crystal  symmetry  system  theory  remark  result  experiment
tetragonal Cs₂InCl₅  P4/mmm  -  PET-OMat-S (machine-learned potential)  -  elastic constant C44 3.38 GPa; Poisson's ratio (Hill average) 0.287; longitudinal speed of sound in a polycrystal 2.306 km/s; transverse speed of sound in a polycrystal 1.260 km/s; elastic Debye temperature 124.2 K  -
tetragonal V₄Nb₄Mo  I4/mmm  -  r2SCAN  -  density 7.918 g/cm³; mean distance to the nearest neighbour 2.679 Å; lattice constant a 9.455 Å; lattice constant c 3.150 Å; mean distance from the V site to its 14 nearest neighbours 2.896 Å  -
tetragonal Sc₂Rh₄ZnAl  P4/mmm  -  PBEsol  -  density of states within about 0.2 eV of the Fermi level 0.326 states/eV per atom; shear modulus (Hill average) 81.28 GPa; Young's modulus (Hill average) 211.4 GPa; elastic constant C11 289.8 GPa; elastic constant C12 115.1 GPa; elastic constant C13 125.3 GPa  -
cubic CrRh₃  Pm3̄m  +1% biaxial strain parallel to (001)  r2SCAN  doubtful  volume 13.9 Å³/atom  -
orthorhombic PbZn₄S₄Te  Imm2  -  HSE06  -  computed smallest direct gap 1.296 eV  -
monoclinic TaNb₃AsP₃  Cm  -  rSCAN  -  density of states within about 0.2 eV of the Fermi level 0.128 states/eV per atom  -
NiCo3Ge3Si  R3  -0.8% biaxial strain in the (10-10) plane  r2SCAN  -  lattice constant c 7.795 Å; density 8.583 g/cm³; mean distance to the nearest neighbour 2.341 Å; shortest distance from Ge to its first shell of neighbours 2.350 Å; longest distance from Ge to its first shell of neighbours 2.863 Å; strain normal to the (10-10) plane 0.651 %  -
hexagonal Sc₃O  P6₃/mcm  -  PBEsol  without LO-TO splitting  highest zone-center phonon frequency 552 cm-1  -
orthorhombic Sc₂MnRh₃  Cmmm  -  PBEsol  -  formation energy -0.70 eV/atom  -
hexagonal Ta₂SC  P6₃/mmc  -  PET-MAD-S 1.6 (machine-learned potential)  -  shear modulus (Hill average) 101.5 GPa; Young's modulus (Hill average) 258.9 GPa; elastic constant C11 303.9 GPa; elastic constant C12 90.69 GPa; elastic constant C13 158.1 GPa; elastic constant C33 327.0 GPa  -
rhombohedral Zr₆Mo  R3̄  -  GAM  doubtful: it includes the strain energy of another functional's geometry  formation energy 0.09 eV/atom  -
tetragonal K₂Na₂PoS  P4/nmm  -  TASK  doubtful  hole mass (harmonic mean over directions) 0.941 m_e  -
trigonal Fe₂N  P3̄1m  -  WC  -  density of states within about 0.2 eV of the Fermi level 1.050 states/eV per atom; spin polarisation near the Fermi level -50.90 %; largest spin moment on one atom 1.343 μB  Fe2N (Pbcn): ordered moment = 0.06 μB (for Fe, average moment per Fe)
monoclinic CoGeF₄  C2/c  -  PBEsol  -  volume 12.6 Å³/atom  -
rock-salt InP  Fm-3m  +2.4% uniaxial strain along [110]  LDA  -  density of states within about 0.2 eV of the Fermi level 0.542 states/eV per atom; mean Fermi velocity 7.500 10⁵ m/s; uniaxial stress, positive in tension 1.963 GPa  -
triclinic C₁₂H₁₆NiO₂S₈  P1̄  pressure: 4 GPa  r²SCAN+D3(BJ)  -  longest distance from C to its first shell of neighbours 1.387 Å; change in volume -16.41 %  -
monoclinic VTe₃  P2₁/m  -  rev-vdW-DF2  -  density 6.880 g/cm³; mean distance to the nearest neighbour 2.741 Å; lattice constant a 6.150 Å; lattice constant b 3.554 Å; lattice constant c 9.913 Å; β of the conventional cell 104.9 °  -
tetragonal Ce₂Pt₄ZnSn₃  P4̄m2  -2.25% biaxial strain parallel to (110)  PBEsol  -  largest spin moment on one atom 0.695 μB; energy relative to the unstrained cell 2.521 meV/atom; mean in-plane stress, positive in tension -0.537 GPa; density of states within about 0.2 eV of the Fermi level 2.136 states/eV per atom; spin polarisation near the Fermi level 67.14 %  -
triclinic Sc₂InB₂N₅  P1̄  -  N12  -  formation energy -0.74 eV/atom  -
rhombohedral InGa₃P₂As₂  R3m  -  HSE06  -  computed band gap 1.01 eV  -
tetragonal U₃Si  -  -  r2SCAN  -  volume 18.9 Å³/atom  volume = 19.77 Å³/atom (diffraction)
Y2FeCoGe4  C2  +1.5% biaxial strain in the (001) plane  PBEsol  -  volume 17.5 Å³/atom  -
trigonal Cd₂MgSe₂Te  P3m1  -  r2SCAN  -  volume 30.3 Å³/atom  -
tetragonal UCuBi₂  P4/nmm  -  SevenNet-0 (machine-learned potential)  not the ground state  volume 24.2 Å³/atom  -
tetragonal ZrMnGe  I4/mmm  +2.25% uniaxial deformation along [001]  LDA  -  density of states within about 0.2 eV of the Fermi level 0.825 states/eV per atom; spin polarisation near the Fermi level 35.77 %; largest spin moment on one atom 1.550 μB; energy relative to the unstrained cell 3.395 meV/atom; uniaxial stress, positive in tension 2.087 GPa  -
In2Si2S5O  Cm  on the lattice of Al2Si2S5O  PBEsol  -  computed band gap 1.16 eV  -
SrMg4Ag5  P4/mmm  -  N12  -  volume 20.0 Å³/atom  -
triclinic C₄H₅F₃O₃  P1̄  pressure: 1.5 GPa  HSE06+D3  -  lattice constant a 5.746 Å; lattice constant b 5.795 Å; lattice constant c 9.141 Å; density 1.973 g/cm³; mean distance to the nearest neighbour 1.168 Å; shortest distance from C to its first shell of neighbours 1.085 Å  C4H5F3O3 (P-1): a = 5.863, b = 5.987, c = 9.609 Å (single crystal, 100 K, single-crystal X-ray diffraction, on the paper's own axes)
tetragonal Mg₃BN₃  P4/mmm  +1% uniaxial deformation along [001]  vdW-DF2  -  energy relative to the unstrained cell 0.803 meV/atom; uniaxial stress, positive in tension 2.236 GPa  -
tetragonal CdAs₂  I4₁22  +2% biaxial strain parallel to (110)  HSE06  -  lattice constant a 8.097 Å; lattice constant c 4.795 Å; density 5.544 g/cm³; mean distance to the nearest neighbour 2.542 Å; shortest distance from Cd to its first shell of neighbours 2.744 Å; longest distance from Cd to its first shell of neighbours 2.771 Å  unstrained CdAs2 (tetragonal, I4122): a = 7.95, c = 4.68 Å, density = 5.64 g/cm³
BaSrCo4P8  P4/mmm  +2% biaxial strain in the (001) plane  SevenNet-l3i5 (machine-learned potential)  -  volume 17.4 Å³/atom  -
rhombohedral VPbO₂  R3̄m  UUDD spin arrangement  HSE06  doubtful  energy relative to the parallel start -50.01 meV per V atom  -